Computed values

crystal & symmetry & case & method & result & lab value \\
\hline
2H-WS2 & - & at 1.5 GPa & GFN1-xTB (tight binding) & volume per atom 16.7 Å3/atom & WS2 (P63/mmc) at ambient pressure: volume = 17.68 Å³/atom (diffraction) \\
Zn5Hf & Cmmm & - & DFT (r2SCAN) & lowest optical phonon frequency at Γ (imaginary shown as negative) 91.68 cm⁻¹ & - \\